| Compound | Space group | System | Functional | Remark | Result | lab value |
|---|---|---|---|---|---|---|
| GeBi2Te4 | - | 2D form, -0.8% biaxial strain in its plane | GGA-PBEsol | - | lowest q = 0 optical phonon frequency ν_opt (minus sign if imaginary) 31.72 cm^-1 | - |
| MnFeCo2 | P2/m | +1.2% biaxial strain in the (010) plane | GGA-PBEsol | - | net magnetic moment μ 2.06 μB/atom | - |
| Hf2Nb3CN4 | Cm | +1.5% shear strain between [001] and [010] | optB88-vdW | - | density of states N(E) averaged over approximately E_F ± 0.2 eV 0.368 states/eV per atom | - |
| Ti2N2O | Cmc21 | - | GW (G0W0 from PBE) | - | theoretical band gap 3.41 eV | - |
| HfO2 | Pa-3 | - | GGA-PBEsol | - | theoretical band gap 3.84 eV | HfO2 (monoclinic, P21/c): band gap 6.0 eV (approximate) |
| MnGa | Pm-3m | - | GGA-PBE | not the ground state | net magnetic moment μ 0.00 μB/atom | - |
| TaNbW2 | F-43m | at 3 GPa | PW91 | - | density of states N(E) averaged over approximately E_F ± 0.2 eV 0.680 states/eV per atom; average band velocity magnitude at E_F 6.970 10⁵ m/s | - |
| LuInGa2O6 | P-3m1 | - | GGA-PBE | - | mean atomic volume 12.3 A^3/atom | - |
| beta-Si3N4 | P63/m | started as P63 | WC | - | energy relative to the P63/m phase 0.00 meV per atom | - |
| Ba3SnTi2O9 | P4/mmm | +0.5% biaxial strain in the (100) plane | GGA-PBE | - | E_strained − E_unstrained 0.657 meV per atom; average in-plane stress (σ_xx + σ_yy)/2 (tensile > 0) 1.454 GPa | - |
| RuCoPtRh | P4mm | - | SevenNet-0 (machine-learned potential) | without LO-TO splitting | highest optical phonon frequency at Γ 311 cm^-1 | - |
| MgZnPb2Sb4 | I-4 | - | GGA-PBEsol | - | enthalpy of formation 0.06 eV atom⁻¹ | - |
| zinc-blende ZnS | F-43m | -0.8% uniaxial strain along [001] | PBE0@PBE | - | theoretical band gap 3.89 eV | unstrained ZnS (cubic, F-43m): band gap 3.8 eV (single crystal) |
| α-CsCl | Pm-3m | - | LAK | without LO-TO splitting | highest optical phonon frequency at Γ 101 cm^-1 | CsCl (Pm-3m): highest zone-centre phonon 101 cm⁻¹ (film, far-infrared transmission) |
| Ag4CuNiSn2 | Pm | - | GGA-PBE | - | a 5.247 angstrom; b-axis length 4.609 angstrom; cell parameter along the c axis 5.828 angstrom; calculated density 9.334 g/cm³; average nearest-neighbor distance 2.754 angstrom; conventional unit cell angle β 92.87 degrees | - |
| Ti3Ge | Pm-3n | - | PET-OMat-S (machine-learned potential) | without LO-TO splitting | highest optical phonon frequency at Γ 313 cm^-1 | - |
| MoReS4 | P-6m2 | - | r2SCAN meta-GGA | - | density of states N(E) averaged over approximately E_F ± 0.2 eV 0.396 states/eV per atom; near-E_F spin polarization 58.84 %; max. atomic spin moment m_s 0.673 μ_B | - |
| Pb3ZrTi2O9 | Cmm2 | +1.2% uniaxial strain along [010] | MACE-MPA-0 (machine-learned potential) | - | E_strained − E_unstrained 0.862 meV per atom; uniaxial stress σ (positive in tension) 1.291 GPa | - |
| Ga2AlP2As | P3m1 | - | GGA-PBE | - | K_0 73 GPa | - |
| L12 Pd3Fe | Pm-3m | -2.4% biaxial strain in the (001) plane | GGA-PBE | - | density of states N(E) averaged over approximately E_F ± 0.2 eV 0.916 states/eV per atom; average band velocity magnitude at E_F 2.990 10⁵ m/s; near-E_F spin polarization -50.65 %; max. atomic spin moment m_s 3.273 μ_B; E_strained − E_unstrained 11.33 meV per atom; average in-plane stress (σ_xx + σ_yy)/2 (tensile > 0) -5.235 GPa | unstrained Pd3Fe (Pm-3m): ordered moment 3 μB (for Fe, neutron diffraction) |
| PbCd5Se6 | P3m1 | - | revPBE | - | theoretical band gap 0.97 eV | - |
| Mg3Ag4In | R-3m | - | vdW-DF2 | - | density of states N(E) averaged over approximately E_F ± 0.2 eV 0.281 states/eV per atom | - |
| Cs3AgO | P63/mmc | -3% biaxial strain in the (10-10) plane | GGA-PBEsol | - | cell parameter along the c axis 6.861 angstrom; calculated density 4.725 g/cm³; average nearest-neighbor distance 2.981 angstrom; min. Cs–1NN distance 2.758 angstrom; largest Cs–ligand distance in the first coordination shell 2.778 angstrom; strain component in the direction normal to (10-10) 1.276 % | - |
| Sr2NbTiO6 | P4/mmm | +0.5% biaxial strain in the (001) plane | GGA-PBEsol | - | density of states N(E) averaged over approximately E_F ± 0.2 eV 0.211 states/eV per atom; E_strained − E_unstrained 0.771 meV per atom; average in-plane stress (σ_xx + σ_yy)/2 (tensile > 0) 1.988 GPa | - |